When Rb2FeO3 [Cmcm, #63] is calculated with r²SCAN+U, the ρ_calc is 3.79 g/cm^3 and the E_compound − E_competing phases is 39 meV atom⁻¹.
We ran r2SCAN on Sr2EuTaO6 [R-3] (remark: the magnetic order is undecided) and found that its net magnetic moment μ is 0.60 μB per atom.
When BaLaSbO4 [I4mm, #107] is calculated with r2SCAN, the V/N is 18.4 A^3/atom.
We ran r²SCAN+rVV10 on Li11Bi2I5 [R3m, #160] and found that its V/N is 27.2 A^3/atom.
When Ti7S12 [P-1, #2] is calculated with r2SCAN, the ρ_calc is 3.37 g/cm^3, the E_compound − E_competing phases is -2 meV atom⁻¹, the cohesive energy per atom is 5.17 eV atom⁻¹ and the electronic DOS g(E_F) is 0.49 per eV per atom.
When CsCoFeO4 [I-4] is calculated with r²SCAN+rVV10, the ρ_calc is 3.75 g/cm^3 and the cohesive energy per atom is 4.45 eV atom⁻¹.
When NaAgCrO4 [I-4] is calculated with PBE, the V/N is 17.9 A^3/atom.
Experimentally, CsYCdSe3 (Cmcm) has an optical gap of 2.54 eV (for light along the 11.1 Å axis, at an unstated temperature, by optical absorption, on a single crystal). When CsYCdSe3 [Cmcm, #63] is calculated with HSE06, the calculated E_gap is 3.14 eV.
When Rb2MnCl5 [P4/nmm, #129] is calculated with r²SCAN+U+rVV10 (remark: the magnetic order is undecided), the net magnetic moment μ is 0.50 μB per atom.
We ran the learned potential PET-MAD, at its own relaxed structure and not DFT's on Be2AlC2 [P-3m1, #164] and found that its MLIP-relaxed volume is 7.83 A^3/atom, its MLIP formation energy (MLIP-relaxed structures) is 0.046 eV atom⁻¹ and its ΔE_MLIP vs. competing phases (all phases MLIP-relaxed) is 288 meV atom⁻¹.
When LaY2C6 [C2/m] is calculated with r2SCAN, the enthalpy of formation is -0.34 eV atom⁻¹.
When LiVF3 [R3c, #161] is calculated with PBE, the maximum atomic magnetic moment μ_max is 2.25 μB, the J_s is 0.62 T and the ferromagnetic stabilization energy relative to the lowest competing magnetic order is 2.5 meV per magnetic atom.
When Na2Nb3Se6 [P-62m, #189] is calculated with PBE, the net magnetic moment μ is 0.00 μB per atom.
We ran r²SCAN0 on sodium calcium sulfate (Na2Ca(SO4)2) [C2/c, #15] and found that its enthalpy of formation is -2.20 eV atom⁻¹.
Measurements on Fe2O3 (α, corundum, R-3c) find an ordered moment of 5 μB (for Fe, approximate, neutron diffraction). Measurements on Fe2O3 (γ (spinel), Fd-3m) find a saturation magnetisation of 0.52 T. We ran PBE on iron(III) oxide (Fe2O3) [Pbcn, #60] and found that its maximum atomic magnetic moment μ_max is 3.10 μB and its J_s is 0.00 T.
We ran r2SCAN on MgCdFe2S5 [P3m1] and found that its enthalpy of formation is -0.77 eV atom⁻¹.
When SrFe2PdO5 [P4/mbm, #127] is calculated with r2SCAN, the net magnetic moment μ is 0.00 μB per atom.
We ran HSE06 on roquesite (copper indium sulfide) and found that its net magnetic moment μ is 0.00 μB per atom.
When HgNiO2 [P63/mmc, #194] is calculated with r²SCAN+rVV10, the calculated E_gap is 0.85 eV.
Experiment gives GdSF (P4/nmm) a band gap of 2.53 eV (optical absorption edge). When GdSF [P4/nmm] is calculated with r2SCAN, the calculated E_gap is 1.74 eV.
When potassium fluoroformate (KCO2F) [Pna21, #33] is calculated with PBE0, the calculated E_gap is 7.92 eV.
When CsBiMn4Cl6 [F-43m, #216] is calculated with r²SCAN+U+rVV10, the enthalpy of formation is -1.28 eV atom⁻¹.
When K2Au2SnS4 [Fddd] is calculated with r2SCAN, the net magnetic moment μ is 0.00 μB per atom.
We ran r²SCAN+rVV10 on CsLiMgI4 [I222, #23] and found that its net magnetic moment μ is 0.00 μB per atom.